Computed values

HSE12s predicts that AuLi₇N₂ (Cmmm) has a computed widest gap near the Fermi level of 0.335 eV and a computed gap between filled and empty levels of 0.335 eV. PBEsol gives Al₄ScYN₆ (Pm) a density of 4.535 g/cm³, a mean distance to the nearest neighbour of 2.090 Å, a lattice constant a of 5.260 Å, a lattice constant b of 3.046 Å, a lattice constant c of 7.445 Å and a β of the conventional cell of 90.17 °. GAM gives Pd₃Co (R3̄m) a density of states within about 0.2 eV of the Fermi level of 1.151 states/eV per atom, a mean Fermi velocity of 3.080 10⁵ m/s, a spin polarisation near the Fermi level of -72.32 % and a largest spin moment on one atom of 2.192 μB. Measurements on Pd3Co (phase not stated) find an ordered moment of 1.92 μB (for Co, neutron diffraction). GW (G0W0 from r2SCAN) gives a Ru substitutional on Cu (RuCu) in chalcopyrite GaCuTe₂ (1 of 10 replaced) a computed widest gap near the Fermi level of 0.694 eV and a computed gap between filled and empty levels of 0.694 eV. Experimentally, undoped GaCuTe2 (chalcopyrite, I-42d) has a band gap of 1.2 eV (300 K). HISS+SOC predicts that the (1 0 0) facet of PbB₂Se₄ (I422) (thickness t = 11.1 Å) has a computed smallest direct gap of 1.986 eV. r²SCAN gives a neutral Hf vacancy (7-fold site) in Hf2Te3 (R-3) (30-atom cell, Te-rich) a formation energy of -1.2 eV. r2SCAN+D3(BJ) gives Bi₃SbS₂Se₄ (Pm) a density of 6.780 g/cm³, a mean distance to the nearest neighbour of 2.776 Å, a lattice constant a of 7.070 Å, a lattice constant b of 4.069 Å, a lattice constant c of 9.892 Å and a β of the conventional cell of 103.7 °. HSE06 predicts that the (0 0 1) facet of MoCuO₄-III (thickness t = 11.6 Å) (remark: not the ground state; doubtful: two programs disagree under PBEsol) has a largest spin moment on one atom of 0.779 μB. r2SCAN+D3(BJ)-ATM gives TiSi₃C₄ (Cm) a formation energy of -0.3 eV/atom. PBEsol gives the (0 0 1) facet of NiPd (C2/m) (thickness t = 17.3 Å) a work function of 5.0 eV. rev-vdW-DF2 predicts that HfY₂N₃ (I4/mmm) (remark: doubtful: it includes the strain energy of another functional's geometry) has a formation energy of -2.0 eV/atom. PBEsol predicts that a Ta substitutional on Nb (TaNb) (5-fold site) in tetragonal Nb₄N₃ (1 of 20 replaced) has a substitution energy of 0.1 eV. MS-B86bl gives a Ti substitutional on Sr (TiSr) in orthorhombic HfSrO₃ (Pnma) (1 of 8 replaced) a computed widest gap near the Fermi level of 2.972 eV and a computed gap between filled and empty levels of 1.021 eV. As measured, HfSrO3 (Pnma) has a band gap of 6.1 eV (film, spectroscopic ellipsometry). r2SCAN+SOC gives Ti2Pt3Cu3 (R32) a density of states within about 0.4 eV of the Fermi level of 0.387 states/eV per atom. SOGGA11 predicts that a neutral vacant Bi site (VBi) in BiTiHf (Pnma) (supercell size: 24 atoms) has a density of states within about 0.4 eV of the Fermi level of 0.930 states/eV per atom. r²SCAN gives BiInNa₂I₆ (R3) a lattice constant a of 8.072 Å and a lattice constant c of 22.36 Å. HSE06 gives a sheet of Mg2MnCl6 (C2/m) (2 layers) a computed band gap of 4.9 eV. HSE06 predicts that the (1 1 0) facet of LuRbFr₂F₆ (Fm3̄m) (thickness t = 6.8 Å) has an electron affinity of 1.4 eV. r²SCAN gives a Si substitutional on Sb (SiSb) in BeNaSb (P6₃/mmc) (1 of 8 replaced) a lattice constant a of 4.120 Å, a lattice constant c of 9.233 Å, a mean distance from the doped site to its 3 nearest neighbours of 2.239 Å and a change in volume per atom of -2.307 %. r²SCAN predicts that a neutral vacant Al site (VAl) (next to 6 Al, 2 Pt, 2 Rh and 4 Ru) in Al₃PtRhRu (Amm2) (relative to the pure elements, supercell of 24 atoms) has a formation energy of 3.2 eV. r²SCAN predicts that an isolated sheet of CrTlO₂Cl₂ (Pmm2) (2-layer) has a magnetic moment of 0.5 μB/atom. HSE12s predicts that Zn₄Au₅Ge (P4/mmm) has a computed band gap of 0.0 eV. r²SCAN predicts that the (010) surface of SrSn2Te3 (C2/m) (20.5 Å film) has an ionization potential of 5.0 eV. RS-DDH+SOC predicts that MgCd2S2Te (P3m1) has a computed widest gap near the Fermi level of 0.950 eV and a computed gap between filled and empty levels of 0.950 eV.